Calculated properties

1. CaWO4 (space group I41/a), on the r2SCAN structure: G₀W₀@r2SCAN theoretical direct band gap 6.65 eV
2. pyrochlore Y<sub>2</sub>Ti<sub>2</sub>O<sub>7</sub>: BLYP compression modulus 177 GPa; vs expt.: bulk modulus 204 GPa (high-pressure X-ray diffraction)
3. orthorhombic perovskite TmFeO<sub>3</sub>: HSE06+D3 static dielectric constant κ 24
4. CsCl-type IrAl: PET-OMat (a learned potential that was trained on PBE), at its own relaxed structure and not DFT's volume per atom 14 Å3/atom
5. Cr<sub>2</sub>GeC MAX phase: revPBE+D3 compression modulus 208 GPa; vs expt.: bulk modulus 169 GPa (powder, synchrotron XRD in a diamond anvil cell to 48 GPa)
6. Sc5Pb3 (space group P63/mcm): LDA magnetization M 0.0 μ_B/atom
7. TlBiTe2 (space group R-3m): B3LYP volume per atom 38 Å3/atom
8. Tl2CeP2S7 (space group P21/c): SCAN magnetization M 0.1 μ_B/atom
9. orthorhombic CoB (space group Pnma): B3LYP theoretical E<sub>g</sub> 0.5 eV; vs expt.: band gap 0 eV (a metal, no gap)
10. C15 CsBi<sub>2</sub>: optB88-vdW a-axis lattice constant 9.760 angstrom; vs expt.: a = 9.746 Å (C15)
11. C15 YIr<sub>2</sub> (space group Fd-3m): SCAN a-axis lattice constant 7.484 angstrom; vs expt.: a = 7.524 Å (C15 Cu2Mg type)
12. Si-I: revTPSS volume per atom 20 Å3/atom; vs expt.: volume 20.02 Å³/atom (diffraction)
13. B2 CsBr: HSE06 a-axis lattice constant 4.342 angstrom; vs expt.: a = 4.29 Å (CsCl type)
14. tetragonal BaMoO<sub>4</sub>: PBE+D3 (remark: of the electrons alone, at long wavelengths) refractive index n 1.89, optical anisotropy Δn 0.00752
15. L10 NbIr: vdW-DF-cx elastic stiffness coefficient c<sub>33</sub> 471 GPa, elastic stiffness coefficient c<sub>44</sub> 145 GPa, elastic stiffness coefficient c<sub>66</sub> 51.3 GPa
16. cubic Laves phase NbCr<sub>2</sub>: revPBE+D3 a-axis lattice constant 6.846 angstrom; vs expt.: a = 6.99 Å